DFT results

1. F6Li2Zr in P-31m, no. 162: HSE06 hybrid DFT cell volume per atom 11.2 Å3/atom [measured: volume = 11.09 Å³/atom (diffraction)]